{"formula": "AlCl3 (aluminum chloride)", "sg": "C2/m, #12", "case": "+1.5% biaxial strain in (001), no Poisson relaxation", "xc": "PBE+D3(BJ)", "remark": "without LO-TO splitting", "ω_max(Γ) [cm⁻¹]": 431}
{"formula": "rock-salt yttrium antimonide", "sg": "Fm-3m, #225", "measured": "volume 29.28 Å³/atom (diffraction)", "xc": "DFT (PBE)", "cell volume per atom [Å³ per atom]": 29.9}
{"formula": "RePb2LiO6", "sg": "Fm-3m, #225", "xc": "MACE-MPA-0 (machine-learned potential)", "cell volume per atom [Å³ per atom]": 12.9}
{"formula": "cubic perovskite NbSrO3", "sg": "Pm-3m, #221", "measured": "NbSrO3 (Pnma): volume 13.07 Å³/atom (diffraction)", "xc": "DFT (PBEsol)", "cell volume per atom [Å³ per atom]": 12.9}